{"compound": "Sn2S3Se", "space_group": "Cm", "method": "PBE0@PBE", "calculated smallest direct gap [eV]": 2.628}
{"compound": "hexagonal Y2O2S(11-20)", "space_group": "P-3m1", "system": "film 5.6 angstroms in thickness", "method": "GGA-PBEsol", "calculated smallest direct gap [eV]": 2.139}
{"compound": "PaSb2", "system": "(100) film, about 9 Å thick, with P for the outermost Sb", "method": "r²SCAN", "calculated smallest direct gap [eV]": 0.240}
{"compound": "ZrTiO4", "space_group": "P21/m", "method": "SCAN", "calculated smallest direct gap [eV]": 4.005, "observed": "ZrTiO4 (alloy, Pbcn): band gap = 3.65 eV (diffuse reflectance at room temperature)"}
{"compound": "CdCl2", "space_group": "P-4m2", "system": "two-dimensional crystal, number of layers: 1", "method": "LDA", "calculated smallest direct gap [eV]": 3.400, "observed": "bulk CdCl2 (R-3m): band gap = 6.4 eV (single crystal, near-normal-incidence reflectance)"}
{"compound": "NaNbCl6", "space_group": "P21/c", "method": "HSE06@PBE", "calculated smallest direct gap [eV]": 3.874}
{"compound": "HfSSe", "space_group": "P3m1", "system": "two-dimensional crystal, 3L", "method": "HSE06@PBE", "calculated smallest direct gap [eV]": 2.508}
{"compound": "MoSeTe", "space_group": "P63mc", "method": "PBE0@PBE", "calculated smallest direct gap [eV]": 2.440}
{"compound": "cubic Cs3AlF6(110)", "space_group": "Fm-3m", "system": "film 6.5 angstroms in thickness", "method": "r²SCAN", "calculated smallest direct gap [eV]": 5.744}
{"compound": "MgHg2STe2(11-20)", "space_group": "P3m1", "system": "film 4.5 angstroms in thickness", "method": "r²SCAN", "calculated smallest direct gap [eV]": 2.029}
{"compound": "alpha-GeSe", "space_group": "Pnma", "system": "sheet, 3 layers", "method": "GGA-PBE", "calculated smallest direct gap [eV]": 0.902, "observed": "GeSe (Pnma): smallest direct gap = 1.52 eV (nanostructure, 4 layers, diffuse reflectance)"}
{"compound": "Hf2ZrS6", "space_group": "C2/m", "system": "sheet, 2 layers", "method": "PBE+D3(BJ)", "calculated smallest direct gap [eV]": 1.176}
{"compound": "InGaSe2", "space_group": "R3m", "system": "two-dimensional crystal, 2L", "method": "HSE", "calculated smallest direct gap [eV]": 1.894}
{"compound": "CdZnS2(11-20)", "space_group": "R3m", "system": "film 9.9 angstroms in thickness", "method": "HSE06@PBE", "calculated smallest direct gap [eV]": 2.874}
{"compound": "Ga2S2Se(100)", "space_group": "Imm2", "system": "film 3.7 angstroms in thickness", "method": "LDA", "calculated smallest direct gap [eV]": 2.579}
{"compound": "InAl2N3(11-20)", "space_group": "P3m1", "system": "film 6.5 angstroms in thickness", "method": "HSE06@PBE", "calculated smallest direct gap [eV]": 2.250}
{"compound": "2H-GaP(11-20)", "system": "film 5.8 angstroms in thickness", "method": "revPBE", "calculated smallest direct gap [eV]": 1.575, "observed": "GaP (P63mc): band gap = 2.19 eV (nanostructure, film, 10 K, photoluminescence excitation)"}
{"compound": "wurtzite CdTe(11-20)", "space_group": "P63mc", "system": "film 11.5 angstroms in thickness", "method": "GGA-PBEsol", "calculated smallest direct gap [eV]": 1.507, "observed": "CdTe (P63mc): band gap = 1.47 eV (film, UV-Vis absorption)"}
{"compound": "orthorhombic tridymite (SiO2)", "space_group": "C2221", "system": "(110) facet, film 13.0 angstroms in thickness", "method": "GGA-PBE", "calculated smallest direct gap [eV]": 2.049, "observed": "bulk SiO2 (P42/mnm): optical gap = 8.75 eV (single crystal, 290 K, optical absorption threshold)"}
{"compound": "In5P3Sb2(100)", "space_group": "Imm2", "system": "film 8.6 angstroms in thickness", "method": "GGA-PBEsol", "calculated smallest direct gap [eV]": 1.035}
{"compound": "Cd2ZnSSe2(100)", "space_group": "I-4m2", "system": "film 6.3 angstroms in thickness", "method": "HSE06@PBE", "calculated smallest direct gap [eV]": 2.446}
{"compound": "Sn4S5Se3", "space_group": "Pm", "method": "HSE", "calculated smallest direct gap [eV]": 1.766, "observed": "SnS1.25Se0.75 (alloy, P-3m1): optical gap = 1.71 eV (300 K, piezoreflectance)"}
{"compound": "SrMgSe2", "space_group": "P4/mmm", "system": "(110) surface, 8.9 Å film", "method": "HSE06@PBE", "calculated smallest direct gap [eV]": 1.804}
{"compound": "SrSnN2(100)", "space_group": "P4/nmm", "system": "film 8.0 angstroms in thickness", "method": "HSE03", "calculated smallest direct gap [eV]": 0.971}